Calculated properties

[DFT (PBEsol)] tetragonal Pd5GeSi4 (space group P4/mmm) (remark: without LO-TO splitting): top optical phonon = 315 cm-1
[PET-OMAD-S+D3(BJ) (machine-learned potential)] Hf2SnS2Se4 (space group P3m1), +3% biaxial strain in the (0001) plane (remark: without LO-TO splitting): top optical phonon = 312 cm-1
[r2SCAN meta-GGA] tetragonal TaNbN (space group P4/nmm) (remark: without LO-TO splitting): top optical phonon = 568 cm-1
[DFT (PBEsol)] hcp Ag (space group P63/mmc), +1% biaxial strain in the (11-20) plane (remark: without LO-TO splitting): top optical phonon = 164 cm-1
[DFT (PBEsol)] tetragonal MgIn2SnAs4 (space group I-42m), external pressure of 1 GPa (remark: without LO-TO splitting): top optical phonon = 296 cm-1
[DFT (PBEsol)] monoclinic SnZrGe2O7 (space group C2) (remark: without LO-TO splitting): top optical phonon = 850 cm-1
[r2SCAN meta-GGA] wurtzite CdO (space group P6_3mc), (10-10) biaxial strain, ε_∥ = +4.5%, ε_⊥ = 0 (remark: without LO-TO splitting): top optical phonon = 403 cm-1; vs experiment: unstrained CdO (rocksalt, Fm-3m): highest zone-centre phonon = 262 cm⁻¹ (infrared measurements)
[HSE06 hybrid DFT] δ-Al3Ni2, sheared by +2.25% between the [0001] and [11-20] axes (remark: without LO-TO splitting): top optical phonon = 379 cm-1
[DFT (PBEsol)] trigonal Cu2In3 (space group P-3m1) (remark: without LO-TO splitting): top optical phonon = 167 cm-1
[PET-OMAD-S (machine-learned potential)] tetragonal ScIn2AlN4 (space group I-4) (remark: without LO-TO splitting): top optical phonon = 641 cm-1
[rVV10] hexagonal Ga2TeSe (space group P-6m2), +1.2% [11-20] uniaxial strain (remark: without LO-TO splitting): top optical phonon = 273 cm-1
[PET-OMat-S (machine-learned potential)] orthorhombic LaCoO3 (space group Imma) (remark: without LO-TO splitting): top optical phonon = 516 cm-1; vs experiment: LaCoO3 (R-3c): highest zone-centre phonon = 677 cm⁻¹ (Raman)